According to PET-OMat-S (machine-learned potential), Sc4AlInN6 (scandium aluminum indium nitride) [C2/m, No. 12] has a volume of 11 Å³/atom.
At the PET-OMAD-S (machine-learned potential) level, tetragonal silver gallium sulfide shows a volume of 21 Å³/atom. As measured, it has a volume of 21.30 Å³/atom (diffraction).
At the DFT-PBEsol level, Cs2HgTe2 (cesium mercury telluride) [Pbam, No. 55] shows a volume of 47 Å³/atom.
At the DFT (r2SCAN) level, Al3AsPSb [C222_1, No. 20] shows a volume of 24 Å³/atom.
According to DFT (LDA), HfSSe [P3m1] has a volume of 22 Å³/atom.
According to PBE+D4, Na2Sr6BiSbO12 [R-3] has a volume of 15 Å³/atom.
At the DFT-PBE level, intermetallic TlIn [R-3m, No. 166] shows a volume of 29 Å³/atom.
At the PET-OMAD-S (machine-learned potential) level, Hf6C5 [C2/m] shows a volume of 13 Å³/atom.
According to DFT-PBEsol, intermetallic FeCoNi2 [Pmmm, No. 47] has a volume of 10 Å³/atom.
According to PET-OMAD-S (machine-learned potential), intermetallic Ta5In3 [Im-3m, No. 229] has a volume of 18 Å³/atom.
According to MACE-MPA-0+D3(BJ) (machine-learned potential), AlBNP [P-6m2] (remark: doubtful: it relaxed to a cell whose proportions differ from the given one's by over 8%) has a volume of 13 Å³/atom.
According to PET-OMat-S (machine-learned potential), Co2Ir2C (cobalt iridium carbide) [P4/mmm, No. 123] has a volume of 12 Å³/atom.
At the SevenNet-l3i5 (machine-learned potential) level, Ge2N2O [Cmc2_1, No. 36] shows a volume of 14 Å³/atom. In experiments on it, the volume is 13.68 Å³/atom (diffraction).
At the MACE-MPA-0 (machine-learned potential) level, intermetallic Mg2CeLa [Fm-3m, No. 225] shows a volume of 30 Å³/atom.
According to DFT-PBEsol, BaSrHf2O6 [I-42m] has a volume of 14 Å³/atom.
At the DFT-PBEsol level, beta-Ga2O3 [C2/m] shows a volume of 11 Å³/atom. In experiments on it, the volume is 10.44 Å³/atom (273 K, diffraction).